Q: What does DFT-HSE06 give for a tetragonal CoPdP(100) slab (space group P4/nmm) (3.6 Å thick layer)?
A: The vacuum work function is 4.94 eV.

Task: estimate the DFT-PBEsol result for a tetragonal Nb4VRu(101) slab (space group P4/mmm) (9.0 Å thick layer).
Answer: vacuum work function 3.65 eV

Q: What does optB88-vdW give for Zn substituting for Cu in CaCu2Si (space group P63/mmc) (1 in 16) (remark: doubtful)?
A: The D(E) averaged from about 0.4 eV below to about 0.4 eV above EF is 0.338 states/eV per atom.

Q: What does rMS-RPBEl give for Sc6AlN7 (space group I4/mmm)?
A: The calculated widest DOS gap near the Fermi level EF is 0.292 eV and the calculated E_LUMO − E_HOMO is 0.292 eV.

Task: estimate the DFT-HSE06 result for an Al atom occupying a Be lattice site in rhombohedral K2SrBe2F8 (space group R-3m) (on 1 of 8 sublattice sites) (remark: doubtful: it includes the strain energy of another functional's geometry).
Answer: substitutional energy 3.60 eV

Task: estimate the DFT-r2SCAN result for a Bi atom occupying a Sn lattice site in tetragonal Sn6SiO8 (space group I-4m2) (on 1 of 12 sublattice sites).
Answer: calculated widest DOS gap near the Fermi level EF 0.414 eV and calculated E_LUMO − E_HOMO 0.000 eV

Q: What does DFT-r2SCAN give for monoclinic Ti2Se3 (space group P21/m)?
A: The D(E) averaged from about 0.2 eV below to about 0.2 eV above EF is 0.417 states/eV per atom.

Q: What does DD-RSH-CAM give for triclinic BiNbO4?
A: The calculated widest DOS gap near the Fermi level EF is 4.624 eV and the calculated E_LUMO − E_HOMO is 4.624 eV.
When it is measured, the optical gap is 3.36 eV (at an unstated temperature, by diffuse reflectance, on a polycrystal).

Q: What does DFT-HSE06 give for a B atom occupying a Ga lattice site in chalcopyrite AgGaS2 (on 1 of 8 sublattice sites)?
A: The substitutional energy is 1.50 eV.

Task: estimate the PET-OMat-S (machine-learned potential) result for a Se atom occupying an As lattice site (site 4 of 4) in monoclinic In7GaAs4Sb4 (space group Pm) (on 1 of 8 sublattice sites).
Answer: substitutional energy -0.52 eV

Task: estimate the DFT-r2SCAN result for orthorhombic HfGaAlTl (space group F222).
Answer: D(E) averaged from about 0.4 eV below to about 0.4 eV above EF 0.262 states/eV per atom and mixing energy relative to HfGaAl2 and HfGaTl2 in the I4/mmm structure 23.04 meV/atom

Q: What does DFT-PBEsol give for RbNbCl6 (space group R-3m)?
A: The bulk modulus B0 is 9 GPa.